Computed values

Ni5Sb4O15 (space group P-3) by r2SCAN => shear elastic modulus 86 GPa, Young's modulus 221 GPa
Bi14PdBr16 (space group P-1) by HSE06 => calculated electronic band gap 1.55 eV
Fe6GeB2 (space group Immm) by r2SCAN => average volume per atom 10.4 Å³ per atom
Mg31GeTe24S8 (space group Cmm2) by HSEsol => enthalpy of formation -1.08 eV atom⁻¹
MnAs2O6 (space group P63/mcm) by r2SCAN => density 5.23 g cm⁻³, E_hull (compound itself excluded from the hull) 23 meV atom⁻¹, cohesive energy E_c 4.39 eV atom⁻¹
HfTi4N (space group C2/c), neutral N vacancy, N-rich by r2SCAN => energy of formation 4.32 eV
MgMoO4 (space group P-1) by HSE06 => calculated direct gap E_g^dir 5.89 eV [lab value: MgMoO4 (C2/m): band gap = 4.97 eV (single crystal, optical absorption edge)]
LaMoO4 (space group Cmc21) by r2SCAN => maximum magnetic moment on an individual atom 0.20 Bohr magnetons, volume magnetization μ_0M 0.00 T, absolute spin polarisation at the Fermi level 0.00 %, energy of the lowest non-ferromagnetic order relative to the ferromagnetic state -4 meV per magnetic atom
UMg15Hf15VB64 (space group P6/mmm) by PBEsol => average volume per atom 9.7 Å³ per atom
CoTe3 (space group P-31m) by r²SCAN+rVV10 => bulk modulus B 53 GPa
MnRu3Ga4 (space group Im-3m) by r2SCAN => maximum magnetic moment on an individual atom 3.56 Bohr magnetons, volume magnetization μ_0M 0.00 T, absolute spin polarisation at the Fermi level 0.00 %, energy of the lowest non-ferromagnetic order relative to the ferromagnetic state -234.1 meV per magnetic atom
NaSiTe2 (space group P-1) by r²SCAN+rVV10 => enthalpy of formation -0.53 eV atom⁻¹
ordered Bi2Te0.5Se2.5 (space group P-3m1) by r²SCAN+rVV10 => shear elastic modulus 16 GPa, Young's modulus 41 GPa
K3AgSe (space group Pnma) by r²SCAN+rVV10 => bulk modulus B 10 GPa
La2Cu2Ti3O10 (space group Cmce) by HSE06 => enthalpy of formation -2.90 eV atom⁻¹
PX-phase PbTiO3 by r²SCAN+U => mean specific surface energy of the Wulff polyhedron 0.49 J/m2, percentage of total facet area from the dominant form in the equilibrium morphology 56 %, flatness of the Wulff polyhedron 1, elongation of the equilibrium crystal habit 1.61, ECS sphericity 0.88, energy of formation of a 5 nm nanocrystal -2.484 eV atom⁻¹
CsPaO3 (space group Fd-3m) by r2SCAN => density 6.82 g cm⁻³, E_hull (compound itself excluded from the hull) -138 meV atom⁻¹, cohesive energy E_c 6.42 eV atom⁻¹
Rb3Rh2I9 (space group P63/mmc), (10-10) surface, against: TiO2 by band alignment (HSE06, as a correction to r²SCAN+rVV10) (remark: about 0.3 eV more on a face of like energy) => HSE06 hole injection barrier from rutile TiO2 -2.61 eV, limiting carrier injection barrier from rutile TiO2 (HSE06) -2.61 eV
Ba2CeOsO6 (space group Fm-3m) by r2SCAN => net magnetic moment μ 0.00 μB per atom
Sc2AlSiSe4 (space group P-3m1) by an optimally tuned hybrid with spin-orbit coupling => calculated electronic band gap 1.27 eV
LaPa3N4 (space group Cmmm) by r2SCAN => shear elastic modulus 94 GPa, Young's modulus 243 GPa
Cr2FeC2 (space group Cmcm) by r2SCAN => net magnetic moment μ 0.00 μB per atom
Li2TiGeO5 (space group P4/nmm) by DD-RSH-CAM with spin-orbit coupling => calculated electronic band gap 7.78 eV
Al2Cr4O9 (space group P321) by HSE06 => enthalpy of formation -2.61 eV atom⁻¹
Ba2ZnHfO5 (space group Imma) by r2SCAN => density 7.19 g cm⁻³, E_hull (compound itself excluded from the hull) 40 meV atom⁻¹, cohesive energy E_c 5.90 eV atom⁻¹
MgZn4O5 (space group Pna21), (150) surface by r2SCAN => surface formation energy 1.19 J/m2
TiTa3Si2 (space group F222), (1 3 3) surface by r2SCAN => surface formation energy 2.59 J/m2
anti-CdCl2-type Y2C, (0001) surface by r²SCAN+rVV10 => surface formation energy 0.98 J/m2
Hf13Ta2WC9N7 (space group P4/mmm), neutral N vacancy by r2SCAN => vacancy-induced Δμ_tot 0.00 Bohr magnetons
Nb3Co2NiSi3 (space group Pnma), (011) surface by r2SCAN => surface formation energy 2.63 J/m2
Cu2CdGeSe3S (space group Cm) by r²SCAN+rVV10 => net magnetic moment μ 0.00 μB per atom
CeNiGe3 (space group I4mm), (1 0 0) surface by LDA => surface formation energy 1.10 J/m2